Simulation summary

Compound  Space group  Case  Theory  Remark  Result  observed
Tl2Cu(SeO4)2·6H2O Tutton's salt(010)  -  outermost layer O, subsurface H, from the bulk band edges  r2SCAN meta-GGA  -  ionisation energy 6.10 eV  -
wolframite-type scandium niobate  -  O vacancy (V_{O}), 4g position, fractional coordinates 0.28, 0.39, 0.06, growth environment where the defect forms most readily  r2SCAN with HSE06 band edges  further charges may be stable  defect formation energy ΔHD,q (q = +2, EF = EV) -5.32 eV; defect formation energy ΔHD,q (q = +1, EF = EV) -1.74 eV; defect formation energy ΔHD,q (q = 0, EF = EV) 2.11 eV  -
MgN2Zr  R-3m, rhombohedral  Mg interstitial (Mg_{i}), Δμ at the growth limit of lowest defect ΔHf  r2SCAN with HSE06 band edges  further charges may be stable  defect formation energy ΔHD,q (q = +2, EF = EV) 0.16 eV; defect formation energy ΔHD,q (q = +1, EF = EV) 2.19 eV; defect formation energy ΔHD,q (q = 0, EF = EV) 4.23 eV  -
AsBa6Pt2  C2/m, monoclinic  -  r2SCAN+rVV10  -  calculated band gap with SOC 0.00 eV  -
Mg2GaPN4  Pmn21  Al on Mg's site, in the growth that favours it most  r2SCAN with HSE06 band edges  -  ΔHf (EF = E_VBM + Eg/2) 0.18 eV  -
LaNiSi2  Cmcm, orthorhombic  -  r2SCAN meta-GGA  -  volume 18.0 Å3/atom  -
ordered ZnTe0.5Se0.5  P-4m2, tetragonal  H interstitial defect (H_{i})  DD-RSH-CAM  -  E(1-/1+) - E_VBM 1.45 eV; E_CBM - E(1-/1+) 0.98 eV  -
CuSCN (copper thiocyanate)  P63mc, hexagonal  (21-30) facet, outermost layer CuSCN, subsurface CuSCN, from the bulk band edges  HSE06 hybrid DFT  -  ionisation energy 5.80 eV  CuSCN (P63mc): ionisation energy 5.67 eV (film, UPS)
Tl3BS3  P21/m  B on S's site, site 4f at 0.25 0.59 0.18, in the growth that favours it most  r2SCAN with HSE06 band edges  -  defect formation energy ΔHD,q (q = +3, EF = EV) 2.18 eV; defect formation energy ΔHD,q (q = +2, EF = EV) 2.56 eV; defect formation energy ΔHD,q (q = +1, EF = EV) 2.84 eV  -
ZrI3 (zirconium triiodide)  P63/mcm, hexagonal  (10-10) facet, outermost layer I, subsurface ZrI  r2SCAN+rVV10  -  E_surf 0.13 J/m2  -
LuNi2Si2(101)  I4/mmm, tetragonal  outermost layer a half layer of Lu, subsurface Ni  r2SCAN meta-GGA  -  workfunction 3.60 eV  -
wurtzite AlN  P63mc  Hf on Al's site next to Zr on Al's site  HSE06 hybrid DFT  -  complex binding energy (Hf_{Al}^{•} + Zr_{Al}^{•} → (Hf_{Al}–Zr_{Al})^{••}, energy released on pairing) -0.55 eV; complex binding energy (Hf_{Al}^{•} + Zr_{Al}^{×} → (Hf_{Al}–Zr_{Al})^{•}, energy released on pairing) 0.51 eV; complex binding energy (Hf_{Al}^{×} + Zr_{Al}^{×} → (Hf_{Al}–Zr_{Al})^{×}, energy released on pairing) 1.25 eV; complex binding energy (Hf_{Al}^{×} + Zr_{Al}′ → (Hf_{Al}–Zr_{Al})′, energy released on pairing) 1.57 eV  -